With HSE06+D3, we obtain for orthorhombic Ag2PbTeSe2 (space group Cmc21, #36) a V/N of 29.2 Å³ per atom.
Calculations on monoclinic Ho2C2Te (space group C2/c, #15) with HSE06 yield a V/N of 19.6 Å³ per atom.
With HSE06, we obtain for tetragonal KInAl2Te4 (space group I422, #97) a V/N of 31.7 Å³ per atom.
Calculations on K3OI (space group Pm-3m) with r2SCAN yield a V/N of 29.7 Å³ per atom. Experimentally, it has a volume of 29.49 Å³/atom (diffraction).
With r2SCAN+rVV10, we obtain for monoclinic CuMg2InSe4 (space group Cm, #8) a V/N of 25.1 Å³ per atom.
Calculations on orthorhombic Sr2Si (space group Pnma, #62) with HSE06+D3 yield a V/N of 31.1 Å³ per atom. In the lab, it shows a volume of 33.35 Å³/atom (diffraction).
With r2SCANh, we obtain for trirutile MgSb2O6 a V/N of 11.1 Å³ per atom. As measured, it has a volume of 10.97 Å³/atom (diffraction).
With r2SCAN, we obtain for Sc2SnTe4 (space group Pnma) a V/N of 30.8 Å³ per atom.